Computed values

Hf2 Pt1 S5 Se1, two-dimensional (2D) nanosheet by DFT-PBE → lattice constant a 3.647 Å, lattice constant b 18.25 Å, mean distance to the nearest neighbour 2.487 Å, height between the outermost atoms 3.215 Å, shortest distance from Pt to its first shell of neighbours 2.424 Å, longest distance from Pt to its first shell of neighbours 2.555 Å
O3-NaScO2 [R-3m], +4.5% biaxial strain in the (0001) plane by DFT-PBEsol → lattice constant a 3.292 Å, lattice constant c 15.89 Å, density 3.338 g/cm³, mean distance to the nearest neighbour 2.251 Å, shortest distance from Sc to its first shell of neighbours 2.175 Å, longest distance from Sc to its first shell of neighbours 2.175 Å; vs experiment: unstrained NaScO2 (R-3m): a = 3.166, c = 16.27 Å (diffraction)
antimony sulfobromide [Pnma], biaxial ε∥ = +1%, (010) plane by PBE+D3(BJ) → lattice constant a 8.262 Å, lattice constant b 3.914 Å, lattice constant c 9.822 Å, density 4.888 g/cm³, mean distance to the nearest neighbour 2.656 Å, shortest distance from Sb to its first shell of neighbours 2.514 Å; vs experiment: SbSBr (Pnma): a = 8.178, b = 3.934, c = 9.7 Å (diffraction, on the paper's own axes); unstrained SbSBr (Pnma): density = 4.94 g/cm³ (298 K, X-ray)
La1 Na1 O6 Zr2 [Imm2], +1% uniaxial deformation along [010] by DFT-PBEsol → lattice constant a 5.777 Å, lattice constant b 8.140 Å, lattice constant c 5.715 Å, density 5.441 g/cm³, mean distance to the nearest neighbour 2.143 Å, shortest distance from Zr to its first shell of neighbours 2.073 Å
Co1 Fe1 Ni4 Pt2 [Pmmm], biaxial ε∥ = +0.8%, (001) plane by DFT (LDA) → lattice constant a 3.609 Å, lattice constant b 3.616 Å, lattice constant c 7.084 Å, density 13.29 g/cm³, mean distance to the nearest neighbour 2.526 Å, shortest distance from Co to its first shell of neighbours 2.523 Å
SiSn [Cm] by DFT-PBEsol → lattice constant a 22.00 Å, lattice constant b 4.196 Å, lattice constant c 7.370 Å, density 4.558 g/cm³, mean distance to the nearest neighbour 2.505 Å, β of the conventional cell 109.4 °
In4 S1 Se3 [P3m1] by PBE+D3(BJ) → lattice constant a 3.999 Å, lattice constant c 16.48 Å, density 5.298 g/cm³, mean distance to the nearest neighbour 2.630 Å
Cd1 S1 Se1 Zn1 [P3m1] by DFT-PBEsol → lattice constant a 4.015 Å, lattice constant c 6.730 Å, density 5.105 g/cm³, mean distance to the nearest neighbour 2.441 Å